| Crystal | Symmetry | System | Functional | Result | observed |
|---|---|---|---|---|---|
| Zr<sub>3</sub>NbZn<sub>2</sub> | #123 | - | MACE-MPA-0 (machine-learned potential) | elastic stiffness constant C<sub>44</sub> 52.89 GPa; ν<sub>VRH</sub> 0.331; polycrystalline longitudinal elastic wave velocity v<sub>l</sub> 4.634 km/s; polycrystalline shear wave velocity 2.328 km/s; Debye temperature from elastic constants 289.0 K | - |
| CaClI | #12 | at 0.5 GPa | HSE06+D3 | calculated band-gap energy 5.32 eV | - |
| chalcopyrite CdGeAs2 | I-42d | +3% uniaxial strain along [110], other dimensions held | HSE | calculated band-gap energy 0.30 eV | unstrained CdGeAs2 (I-42d): band gap = 0.53 eV |
| Cu2MgGeSe4 | I-42m | - | LAK | reciprocal of the direction-averaged inverse hole effective mass 0.362 m0 | - |
| Ce<sub>3</sub>CoSn | #221 | - | GGA-PBEsol | total magnetic moment per atom 0.36 μB per atom | - |
| CoPdNi<sub>4</sub> | #156 | - | HSE | calculated band-gap energy 0.00 eV | - |
| AlCu | #11 | - | BEEF-vdW | calculated band-gap energy 0.00 eV | AlCu (C2/m): band gap = 0 eV (metallic, no gap) |
| Pd<sub>5</sub>PtSn<sub>2</sub> | #139 | - | SevenNet-0 (machine-learned potential) | Voigt–Reuss–Hill shear modulus 36.11 GPa; VRH-averaged elastic modulus E 100.4 GPa; maximum zone-centre vibrational frequency of the computational cell 175.5 cm^-1; energy relative to the composition-weighted average of Pt<sub>3</sub>Sn and Pd<sub>3</sub>Sn in their Pm-3m forms -8.354 meV per atom; ν<sub>VRH</sub> 0.390; polycrystalline longitudinal elastic wave velocity v<sub>l</sub> 4.077 km/s | - |
| TiIrPtCo | #47 | - | GGA-PBEsol | E<sub>f</sub> -0.67 eV/atom | - |
| Zr<sub>3</sub>S<sub>5</sub>Se | #8 | on the lattice of Sn3S5Se | r2SCAN+D3(BJ) | mean NN distance 2.568 Å; average distance from the Zr site to its 6 nearest neighbors 2.585 Å | - |
| Mo<sub>3</sub>S<sub>3</sub>Se<sub>2</sub>Te | #156 | - | DFT-LDA | atomic volume 18.9 Å³/atom | - |
| Sc2MnOs2Sn | P-3m1 | - | GGA-PBEsol | polycrystalline shear wave velocity 2.644 km/s; Debye temperature from elastic constants 346.7 K | - |